First-principles data

| crystal | symmetry | case | theory | result | experimental value |
|---|---|---|---|---|---|
| wolframite InTaO4 | - | - | r2SCAN, at 300 K with vibrations | r2SCAN volume at 300 K including vibrational effects 12.18 Å3/atom | volume = 11.98 Å³/atom (diffraction) |
| Gd2MgSiO6 | P21/c, monoclinic | temperature: 300 | Boltzmann equation in r2SCAN | mean relative spectral width of the phonon modes at 300 K from Boltzmann transport theory at the r²SCAN level 1.94 %; off-diagonal fraction κOD/κL at 300 K (BTE, r2SCAN) 6.34 % | - |